Computed values

| formula | symmetry | case | expt. | functional | remark | work function φ [eV] |
|---|---|---|---|---|---|---|
| W$_3$Te$_4$ | - | film with its surfaces parallel to the (10$\bar{1}$1) planes, approx. thickness 14 Å, S instead of the outermost Te | - | TASK | - | 4.74 |
| LaHfNbN3 | P21/m | (100) surface, 5.6 Å film | - | HSE03 | - | 2.71 |
| Ni2AgCuIn2 | P3m1 | (11-20) surface, 4.3 Å film | - | TM | - | 4.18 |
| (1 1 0)-oriented RuBa$_2$NaO$_6$ surface | Fm$\bar{3}$m | thickness t = 8.7 Å | - | PBEsol | - | 4.55 |
| Fe2PtNi | R-3m | (11-20) surface, 7.8 Å film | - | PBEsol | - | 4.65 |
| CaMg4Au2 | P42/mnm | (001) surface, 6.7 Å film | - | r2SCAN | - | 3.51 |
| (11$\bar{2}$0)-oriented GaAuSc surface | P6$_3$/mmc | thickness t = 4.4 Å | - | LDA | - | 4.33 |
| Sc2Fe3Si | P63/mmc | (10-10) surface, 4.2 Å film | - | PBEsol | - | 3.36 |
| (0 0 1)-oriented In$_6$AuPd$_5$ surface | P2/m | thickness t = 7.0 Å | - | HSEsol | - | 4.57 |
| 4Ha-tantalum(IV) selenide | - | nanosheet, 1 monolayer | TaSe2 (P63/mmc): work function 5.5 eV (film, 4 layers, in-situ ultraviolet photoemission) | r2SCAN+D3(BJ) | - | 5.54 |
| (0001)-oriented Al$_2$CoFe$_4$ surface | R$\bar{3}$m | thickness t = 17.3 Å | - | vdW-DF2 | - | 4.70 |
| RhCo3 | P4/mmm | (110) surface, 3.6 Å film | - | PBEsol+SOC | - | 4.84 |
| (11$\bar{2}$0)-oriented GaPtCa surface | P$\bar{6}$m2 | thickness t = 6.4 Å | - | MS-PBEl | - | 3.46 |
| (0 1 0)-oriented SnCuBa surface | C2/m | thickness t = 8.7 Å | - | HSE06 | - | 3.27 |
| (0 0 1)-oriented MnCu$_4$Se$_4$ surface | I$\bar{4}$2m | thickness t = 22.2 Å | - | PBEsol | - | 4.36 |
| (10$\bar{1}$0)-oriented Zn$_2$Ni$_2$Ge surface | P$\bar{3}$m1 | thickness t = 6.8 Å | - | PBEsol | - | 4.51 |
| FePt4 | I4/m | (110) surface, 13.0 Å film | - | TASK | - | 4.83 |
| (0 0 1)-oriented YAsTe surface | Pnma | thickness t = 6.0 Å | - | r2SCAN | - | 4.56 |
| NbGe$_2$ (niobium digermanide) | P6$_4$22 | (0001)-oriented surface, thickness t = 6.8 Å | - | r2SCAN+SOC | - | 4.32 |
| Hf$_3$Si | - | film with its surfaces parallel to the (100) planes, approximately 11 Å thick | - | r2SCAN | - | 3.65 |
| (11$\bar{2}$0)-oriented Ga$_2$Mg$_2$Ca$_2$Sr surface | R$\bar{3}$m | thickness t = 7.3 Å | - | BEEF-vdW | - | 3.35 |
| (10$\bar{1}$0)-oriented Bi$_2$AsTe surface | R$\bar{3}$m | thickness t = 6.5 Å | - | HSE06 | - | 4.38 |
| (1 1 0)-oriented Ir$_2$Sc$_3$Mg surface | P4/mmm | thickness t = 8.8 Å | - | r2SCAN | - | 3.72 |
| (1 0 0)-oriented Ga$_2$Ti$_2$Y surface | I4/mmm | thickness t = 8.0 Å | - | HSE06 | - | 3.61 |
| (0 0 1)-oriented Mo$_6$Ta$_5$Zr surface | Immm | thickness t = 6.8 Å | - | PBEsol | - | 4.81 |
| Sc5Sb4S | I4/mmm | (110) surface, 5.7 Å film | - | HSE06 | - | 3.84 |
| TaCo3 | I4/mmm | (100) surface, 5.4 Å film | - | PBEsol | - | 4.65 |
| (11$\bar{2}$0)-oriented Ni$_2$Ru$_5$ surface | R$\bar{3}$m | thickness t = 6.6 Å | - | r2SCAN | - | 4.46 |
| (1 0 1)-oriented Al$_3$Nb$_5$ surface | I4/mcm | thickness t = 6.8 Å | - | r2SCAN+D3(BJ)-ATM | - | 4.38 |
| Ti5Ga3 | I4/mcm | (101) surface, 11.1 Å film | - | r2SCAN | doubtful | 3.96 |
| AgCeGe | - | film with its surfaces parallel to the (11$\bar{2}$0) planes, approx. thickness 9 Å, Nd instead of the outermost Ce | - | PBEsol | - | 3.65 |
| (1 0 0)-oriented MoZrSi surface | Pnma | thickness t = 3.5 Å | - | r2SCAN | - | 3.18 |